First-principles data

PBEsol gives rock-salt cadmium sulfide (under biaxial strain of +1% in the (110) plane) a lowest optical phonon at the zone centre (negative if imaginary) of 121.4 cm⁻¹.

HSE06 gives Cl₂Cs₂F₄Pt (I4/mmm) a computed band gap of 3.58 eV.

HSE06 predicts that RuNi₂Al₃ intermetallic (P4/mmm) has an elastic constant C33 of 360.4 GPa, an elastic constant C44 of 110.3 GPa, a Poisson's ratio (Hill average) of 0.252, a longitudinal speed of sound in a polycrystal of 7.022 km/s, a transverse speed of sound in a polycrystal of 4.042 km/s and an elastic Debye temperature of 579.0 K.

r2SCAN gives Ti4InC2S (P-6m2) a resistivity at 300 K of 17.6 μΩ cm.

mBEEF gives Pb₂HfZrO₆ (lead hafnium zirconium oxide) (R3) (remark: doubtful: it relaxed to a cell whose proportions differ from the given one's by over 8%) a formation energy of -2.74 eV per atom.

r2SCAN gives MgAlIn₂ intermetallic (I4̄m2) (+3% biaxial strain parallel to (001), zero out-of-plane strain) a lowest optical phonon at the zone centre (negative if imaginary) of 76.41 cm⁻¹.

HSE06 gives KRb₃Sr₄Bi₄ intermetallic (I4mm) a volume of 47.8 Å³ per atom.

evGW0@r²SCAN gives Sr₂Sc₂O₅ (strontium scandium oxide) (C2/m) (pressurized to 2.5 GPa) a computed band gap of 5.50 eV.

r²SCAN+rVV10 gives Nb₃Ru intermetallic (Fm3̄m) a density of states within about 0.2 eV of the Fermi level of 0.552 states/eV per atom and a mean Fermi velocity of 5.529 10⁵ m/s.

BEEF-vdW gives Mg₄Rh₃Ir intermetallic (R3̄m) a volume of 15.5 Å³ per atom.

rVV10 gives PtS₄Se₂Sn₃Te₂ (P1) (remark: doubtful) a mean electron effective mass of 0.58 electron masses.

r2SCAN predicts that D019 YAl3 (P63/mmc) has a lattice constant a of 6.318 Å, a lattice constant c of 4.540 Å, a density of 3.594 g/cm³, a mean distance to the nearest neighbour of 2.828 Å and a shortest distance from Al to another atom of 2.749 Å. Experimentally, it has a = 6.276, c = 4.582 Å. Experimentally, YAl3 (hexagonal, high-temperature) has a density of 3.6 g/cm³.

r²SCAN+rVV10 predicts that CoPt₂NiSi₂ (cobalt platinum nickel silicide) (R3m) (under biaxial strain of +0.75% in the (0001) plane) has a volume of 13.6 Å³ per atom.

PET-OMat-S (machine-learned potential) predicts that Sc₂RuCu₂ intermetallic (I4/mmm) has a volume of 15.8 Å³ per atom.

PBEsol predicts that GdCo₂Si₂ (gadolinium cobalt silicide) (P4/mmm) (with the lattice vectors of GdIr₂Si₂) has a density of states within about 0.4 eV of the Fermi level of 0.792 states/eV per atom, a spin polarisation near the Fermi level of 13.66 %, a highest zone-centre vibration of the computed cell of 338.8 cm⁻¹ and a largest spin moment on one atom of 7.022 μB.

r²SCAN+D3(BJ) predicts that HfTiGe2C4 (P3m1) has a volume of 13.2 Å³ per atom.

r2SCAN predicts that YScInN₃ (yttrium scandium indium nitride) (P3m1) (under biaxial strain of -0.75% in the (101̄0) plane) has a lattice constant c of 7.959 Å, a density of 6.297 g/cm³, a mean distance to the nearest neighbour of 2.309 Å, a shortest distance from In to its first shell of neighbours of 2.323 Å, a longest distance from In to its first shell of neighbours of 2.377 Å and a strain normal to the (10-10) plane of 0.460 %.

PET-OMat-S (machine-learned potential) gives YPt₅Te (yttrium platinum telluride) (P4/mmm) a formation energy of -0.63 eV per atom.

HISS+SOC gives BaCa₂Zn intermetallic (P4/mmm) a computed band gap of 0.00 eV.

r2SCAN gives InTaSe₄ (indium tantalum selenide) (P2/c) (-1% [100] uniaxial strain) a density of states within about 0.4 eV of the Fermi level of 0.135 states/eV per atom, an energy relative to the unstrained cell of 0.483 meV/atom and a uniaxial stress, positive in tension of -0.567 GPa.

PBEsol gives PdNiCuSn intermetallic (I4̄m2) (remark: without LO-TO splitting) a highest zone-center phonon frequency of 219 cm⁻¹.

WC predicts that Ag₇Cu intermetallic (Fmmm) has a lowest optical phonon at the zone centre (negative if imaginary) of 63.52 cm⁻¹.

r2SCAN predicts that AlGa₃TiO₈ (aluminum gallium titanium oxide) (Cm) (pressurized to 10 GPa) has a lowest optical phonon at the zone centre (negative if imaginary) of 78.65 cm⁻¹, a mean electronic relative permittivity of 3.920 and a long-wavelength refractive index (mean over directions) of 1.980.

PBEsol gives As₄BeCdGe₂ (I4̄) (remark: without LO-TO splitting) a highest zone-center phonon frequency of 481 cm⁻¹.